First-principles data

CdI2-type vanadium(II) iodide (space group P-3m1) / r²SCAN / crystal density 4.94 g/cm3 / energy above the convex hull of competing phases -169 meV/atom / cohesive energy of the solid 3.26 eV atom⁻¹; vs observed: density 5.25 g/cm³ (X-ray density), cohesive energy 3.4 eV per atom (heats of formation)
trigonal Na2VF6 (space group P-31m) / r2SCAN+U / heat of formation -3.1 eV atom⁻¹
orthorhombic Cu2ZnCl4 (space group Pmn21) / r²SCAN / crystal density 3.65 g/cm3 / energy above the convex hull of competing phases 28 meV/atom / cohesive energy of the solid 2.97 eV atom⁻¹
Y2ScH3Te3 (space group P-6m2) / G₀W₀@r2SCAN / minimum direct G0W0 band gap (r2SCAN starting point) 2.11 eV / lowest direct bandgap relative to the fundamental bandgap (one-shot GW from r2SCAN) 0.00 eV
orthorhombic Sr3Mg3P4 (space group Cmc21) / HSE06 / calculated minimum vertical gap between the valence and conduction bands 2.25 eV
cubic Ta4Fe7Si6 (space group Im-3m) / PBE / magnetic moment per atom 0.1 μB per atom
orthorhombic CeCo11Os (space group Imm2) / PBE / heat of formation 0.0 eV atom⁻¹
tetragonal ordered In0.4Al0.6P (space group I-4m2) / r2SCAN+rVV10 / magnetic moment per atom 0.0 μB per atom
orthorhombic Cs2YScO4 (space group Cmc21) / PBE / crystal density 3.65 g/cm3 / energy above the convex hull of competing phases 13 meV/atom / cohesive energy of the solid 5.41 eV atom⁻¹
triclinic Cs5Co2Fe2O9 (space group P1) / r2SCAN+rVV10 / crystal density 5.08 g/cm3 / energy above the convex hull of competing phases 34 meV/atom / cohesive energy of the solid 4.36 eV atom⁻¹ / D(EF) 0.34 per eV per atom
tetragonal CsAgO (space group I4/mmm) / r²SCAN / average volume per atom 27 A^3/atom; vs observed: volume 26.96 Å³/atom (diffraction)
tetragonal Ba2AgTeO6 (space group I4/mmm) / r²SCAN / calculated energy band gap 0.1 eV